Compound & Space group & Case & Method & Remark & Result & lab value \\
\hline
Be2Zn2TeSe3 & Pm & +2% biaxial strain in the (100) plane, other dimensions held & r2SCAN & - & lowest Γ-point phonon frequency excluding acoustic modes (imaginary reported as negative) 57.12 1/cm; ε∞ (isotropic average) 6.312; orientationally averaged refractive index in the long-wavelength limit 2.512 & - \\
full-Heusler ScPd2Sn & - & - & r2SCAN+SOC & - & DOS within ~0.2 eV of EF 0.447 states/eV per atom; average Fermi velocity 5.256 10⁵ m/s & - \\
ScRh2In & Fm-3m & - & SG4 & - & DOS within ~0.2 eV of EF 0.227 states/eV per atom; average Fermi velocity 4.614 10⁵ m/s & - \\
monoclinic TaTiGe2Si2 & No. 5 & - & PBEsol & - & room-temperature resistivity 14.3 μΩ·cm & - \\
rhombohedral Ti2AlN & No. 160 & - & HSE06 & - & DOS within ~0.2 eV of EF 0.331 states/eV per atom; average Fermi velocity 4.852 10⁵ m/s & - \\
CdZn4S5 & R3m & - & HSE06 & - & computed direct gap Eg,dir 2.756 eV & CdZn4S5 (alloy, F-43m): band gap = 3.25 eV (film, 190 nm, optical absorption) \\
Ga6AlAsSb6 & Imm2 & +1% uniaxial strain along [100] & HSE06 & without LO-TO splitting & maximum zone-center phonon frequency (no LO-TO splitting) 327 1/cm & - \\
tetragonal Na2LiH2At & No. 139 & - & HISS & - & computed band gap 4.32 eV & - \\
delafossite AgAlO2 & No. 166 & - & DD-r2SCANH & - & computed direct gap Eg,dir 4.581 eV & - \\
orthorhombic MgHg2Te3 & No. 36 & - & MACE-MPA-0 (machine-learned potential) & - & V/N 36.2 A^3/atom & - \\
rhombohedral KMg2Cd2Sb3 & No. 166 & - & PET-OMat-S (machine-learned potential) & - & enthalpy of formation -0.33 eV/atom & - \\
tetragonal GdSnN & No. 129 & at 2 GPa & HSE06 & - & DOS within ~0.2 eV of EF 0.368 states/eV per atom; spin polarization near the Fermi level 34.80 %; largest atomic spin magnetic moment 6.923 μB & - \\
InPd & P63/mmc & on the lattice of InCu & rev-vdW-DF2 & without LO-TO splitting & maximum zone-center phonon frequency (no LO-TO splitting) 334 1/cm & - \\
chalcopyrite AgAlS2 & - & +2.4% biaxial strain in the (110) plane & r2SCAN & - & lowest Γ-point phonon frequency excluding acoustic modes (imaginary reported as negative) 36.89 1/cm & - \\
tetragonal InSb2O4Br & No. 123 & - & HSE06 & - & bulk modulus B0 83 GPa & - \\
tetragonal LiNiP & No. 129 & - & PBEsol & - & e-ph resistivity at 300 K (I ∥ ab) 22.76 μΩ·cm; ρph(300 K) along c 44.80 μΩ·cm; total EPC strength λ 0.639; electron MFP at 300 K 3.284 nm & - \\
hexagonal ScLu3Zr2 & No. 189 & - & SevenNet-l3i5 (machine-learned potential) & - & enthalpy of formation 0.02 eV/atom & - \\
Cd3In2GaP3Se3 & Cm & at 1 GPa & r2SCAN & without LO-TO splitting & maximum zone-center phonon frequency (no LO-TO splitting) 354 1/cm & - \\
orthorhombic CsK3Cl4 & No. 65 & +1.5% biaxial strain in the (010) plane & r2SCAN & - & lowest Γ-point phonon frequency excluding acoustic modes (imaginary reported as negative) 44.55 1/cm & - \\
orthorhombic HfTa2CN2 & No. 71 & - & PBEsol & without LO-TO splitting & maximum zone-center phonon frequency (no LO-TO splitting) 716 1/cm & - \\
tetragonal B2PSb & No. 115 & on the lattice of B2PAs & MACE-MPA-0 (machine-learned potential) & without LO-TO splitting & maximum zone-center phonon frequency (no LO-TO splitting) 746 1/cm & - \\
Ag3AuO2 & R-3m & - & LAK & - & V/N 19.2 A^3/atom & - \\
CGe2Si5 & I-42m & +2.25% shear strain between [110] and [001] & PBEsol & doubtful: the gap is so narrow that the bands may be crossed or inverted & computed band gap 0.02 eV & - \\
orthorhombic Sc2SiGe & No. 38 & +2.25% shear strain between [010] and [001] & PET-OMAD-S (machine-learned potential) & - & lowest Γ-point phonon frequency excluding acoustic modes (imaginary reported as negative) 146.0 1/cm & - \\
monoclinic K4PdPtS4 & No. 8 & - & DSH & - & computed band gap 3.01 eV & - \\
trigonal La2AgIn3 & No. 156 & - & HSE06 & - & V/N 27.8 A^3/atom & - \\
tetragonal GaAl2BN4 & No. 121 & at 6 GPa & LC-ωPBE & - & computed direct gap Eg,dir 9.526 eV & - \\
orthorhombic Ag2GeTe3 & No. 44 & - & PBEsol & - & V/N 30.3 A^3/atom & - \\
rhombohedral CdCN2 & No. 166 & +1.2% shear strain between [11-20] and [1-100] & PET-OMAD-S (machine-learned potential) & without LO-TO splitting & maximum zone-center phonon frequency (no LO-TO splitting) 2032 1/cm & - \\
CaLa2InN & P4/mmm & - & PBEsol & - & ρλ figure of merit for c-axis transport 33.86 10⁻¹⁶ Ω m²; VRH Poisson's ratio 0.232; isotropic aggregate VP 4.597 km s⁻¹; transverse sound velocity vt of the polycrystalline aggregate 2.716 km s⁻¹; Debye temperature ΘD from the average sound velocity 305.8 K & - \\
tetragonal SnTiGe2Te2 & No. 99 & - & HSE06 & - & DOS within ~0.2 eV of EF 0.312 states/eV per atom & - \\
cubic TiAuAl & No. 216 & - & LDA & - & enthalpy of formation -0.51 eV/atom & - \\